Computed values

Task: estimate the r2SCAN+D3(BJ) result for ReSSe (space group P-3m1) (+3% equibiaxial strain in (0001)).
Answer: strain normal to the (0001) plane -2.725 %

Q: What does MACE-MPA-0 (machine-learned potential) give for SrCa3F8 (space group Pm-3m) (+2% uniaxial strain along [111])?
A: The energy relative to the unstrained cell is 1.278 meV/atom and the uniaxial stress, positive in tension is 1.366 GPa.

Q: What does r²SCAN give for FeCoPdNi (space group Pmmm)?
A: The density of states within about 0.2 eV of the Fermi level is 0.451 states/eV per atom, the spin polarisation near the Fermi level is -39.96 % and the largest spin moment on one atom is 3.123 μB.

Q: What does GGA-PBE give for SnTiBa<sub>2</sub>O<sub>6</sub> (space group Pmm2) (+1.5% (001) biaxial strain, out-of-plane dimension fixed)?
A: The theoretical band gap is 1.51 eV.

Q: What does Stillinger-Weber (force field) give for ZnCd<sub>6</sub>STe<sub>6</sub> (space group Cm) (-0.5% equibiaxial strain in (100))?
A: The volume is 31.5 Å³/atom.

Task: estimate the MACE-MPA-0 (machine-learned potential) result for PbSn<sub>4</sub>Ge<sub>5</sub> (space group R3m).
Answer: elastic constant C44 11.35 GPa, Poisson's ratio (Hill average) 0.343, longitudinal speed of sound in a polycrystal 3.263 km/s, transverse speed of sound in a polycrystal 1.594 km/s and elastic Debye temperature 171.8 K

Q: What does GGA-PBE give for Nb<sub>2</sub>SnPbO<sub>6</sub> (space group P4/mmm) (+1.6% equibiaxial strain in (100))?
A: The density of states within about 0.2 eV of the Fermi level is 0.422 states/eV per atom.

Task: estimate the Tersoff (force field) result for alpha-quartz silicon dioxide (+1.5% equibiaxial strain in (0001)).
Answer: energy relative to the unstrained cell 1.998 meV/atom and mean in-plane stress, positive in tension 1.562 GPa

Task: estimate the MACE-MPA-0+D3(BJ) (machine-learned potential) result for titanium orthosilicate (TiSiO<sub>4</sub>) (space group P6<sub>3</sub>mc) (+1% (0001) biaxial strain, out-of-plane dimension fixed).
Answer: energy relative to the unstrained cell 3.083 meV/atom and mean in-plane stress, positive in tension 2.340 GPa

Q: What does DFT-LDA give for AgAuMg<sub>2</sub> (space group Fm-3m)?
A: The lattice constant a is 6.444 Å, the density is 8.774 g/cm³ and the mean distance to the nearest neighbour is 2.790 Å.

Q: What does PW91 give for Ge<sub>5</sub>Si<sub>9</sub> (space group C2)?
A: The theoretical band gap is 0.59 eV.

Q: What does PBE+D3(BJ) give for K5AuCSe (space group R3m)?
A: The volume is 36.9 Å³/atom.

Q: What does r²SCAN give for CuRuCoNi (space group F-43m)?
A: The density of states within about 0.2 eV of the Fermi level is 0.512 states/eV per atom, the mean Fermi velocity is 3.354 10⁵ m/s, the spin polarisation near the Fermi level is -37.50 % and the largest spin moment on one atom is 2.160 μB.

Task: estimate the HSE06@PBE result for GaIn<sub>2</sub>P<sub>3</sub> (space group Cc).
Answer: theoretical band gap 1.48 eV

Q: What does GGA-PBEsol give for MnSrSb<sub>2</sub> (space group I-4m2) (at a pressure of 8 GPa)?
A: The volume is 22.9 Å³/atom.

Task: estimate the GGA-PBE result for WSnO<sub>5</sub> (space group Pm).
Answer: mean electron mass 0.60 m_e

Task: estimate the HSE06@PBE result for Nb<sub>3</sub>Ca<sub>2</sub>NaO<sub>10</sub> (space group P4/mmm).
Answer: theoretical smallest direct gap 4.032 eV

Task: estimate the GGA-PBE result for SnHf<sub>3</sub>O<sub>8</sub> (space group P4/mmm) (in the Hf<sub>3</sub>GeO<sub>8</sub> lattice).
Answer: mean distance to the nearest neighbour 2.185 Å and mean distance from the Sn site to its 8 nearest neighbours 2.191 Å

Task: estimate the PBE+D3(BJ) result for ReWSe<sub>4</sub> (space group Cm) (+1.6% equibiaxial strain in (100)).
Answer: theoretical band gap 0.00 eV

Q: What does GGA-PBE give for PbTiO3 (space group Amm2)?
A: The mean electron mass is 0.97 m_e.

Q: What does PET-MAD-S 1.6 (machine-learned potential) give for GaIn<sub>3</sub>P<sub>2</sub>As<sub>2</sub> (space group Cm)?
A: The volume is 25.6 Å³/atom.

Q: What does r²SCAN give for AgHf<sub>2</sub> (space group I4/mmm) (remark: without LO-TO splitting)?
A: The top optical phonon is 162 cm-1.

Q: What does DFT-LDA give for PdPtCo2O4 (space group C2/m)?
A: The volume is 9.8 Å³/atom.

Task: estimate the DFT-LDA result for SiGe (space group I-4m2) (remark: without LO-TO splitting).
Answer: top optical phonon 252 cm-1
In the lab, Si0.5Ge0.5 (diamond-type random alloy, Fd-3m) shows a highest zone-centre phonon of 490 cm⁻¹ (film, 300 K, Raman scattering).

Task: estimate the PBEsol+U result for O3-potassium chromium disulfide.
Answer: largest spin moment on one atom 3.100 μB
As measured, it has an ordered moment of 3.04 μB (for Cr, powder neutron diffraction).

Q: What does RPBE give for ZnCdTe<sub>2</sub> (space group P3m1) (-1% equibiaxial strain in (0001))?
A: The theoretical band gap is 0.91 eV.

Q: What does GGA-PBEsol give for niobium phosphide (NbP) (space group P-6m2)?
A: The density of states within about 0.2 eV of the Fermi level is 0.248 states/eV per atom and the mean Fermi velocity is 3.235 10⁵ m/s.

Task: estimate the GGA-PBEsol result for InGaBi<sub>2</sub>O<sub>6</sub> (space group P-6m2).
Answer: energy of formation -1.47 eV/atom

Q: What does HSE03 give for TiZrPbSrO<sub>6</sub> (space group Pmm2)?
A: The theoretical band gap is 3.42 eV.

Task: estimate the GGA-PBEsol result for Bi<sub>2</sub>Sb<sub>2</sub>P<sub>3</sub>Cl<sub>3</sub> (space group Cm).
Answer: mean distance from the Cl site to its first shell of neighbours 2.722 Å

Q: What does GGA-PBEsol give for a freestanding sheet of gallium(II) telluride (GaTe) (-1% in-plane biaxial strain)?
A: The hole mass (harmonic mean over directions) is 0.180 m_e, the energy relative to the unstrained cell is 1.987 meV/atom and the mean in-plane stress, positive in tension is -0.801 N/m.

Q: What does GGA-PBEsol give for CdPb3STe3 (space group Pmm2)?
A: The hole mass (harmonic mean over directions) is 0.558 m_e.